First-principles data

DFT-PBEsol gives tetragonal Al₂CoRu (space group P4/mmm) (remark: without LO-TO splitting) a maximum zone-center phonon frequency (no LO-TO splitting) of 387 cm^-1.
PET-MAD-S 1.6 (machine-learned potential) gives a two-dimensional crystal of BiSbSe₃ (-1% in-plane biaxial strain) (remark: without LO-TO splitting) a maximum zone-center phonon frequency (no LO-TO splitting) of 205 cm^-1.
DFT-PBE gives wurtzite CuCl (space group P6₃mc) (-2% strain applied along the [11̄00] axis) (remark: without LO-TO splitting) a maximum zone-center phonon frequency (no LO-TO splitting) of 250 cm^-1. As measured, unstrained CuCl (F-43m) has a highest zone-centre phonon of 166 cm⁻¹ (4.2 K, inelastic neutron scattering).
DFT-PBEsol predicts that tetragonal WSi₂ (space group I4/mmm) (-3% strain applied along the [100] axis) (remark: without LO-TO splitting) has a maximum zone-center phonon frequency (no LO-TO splitting) of 444 cm^-1. Experiment gives WSi2 (I4/mmm) a highest zone-centre phonon of 450 cm⁻¹ (film, Raman scattering).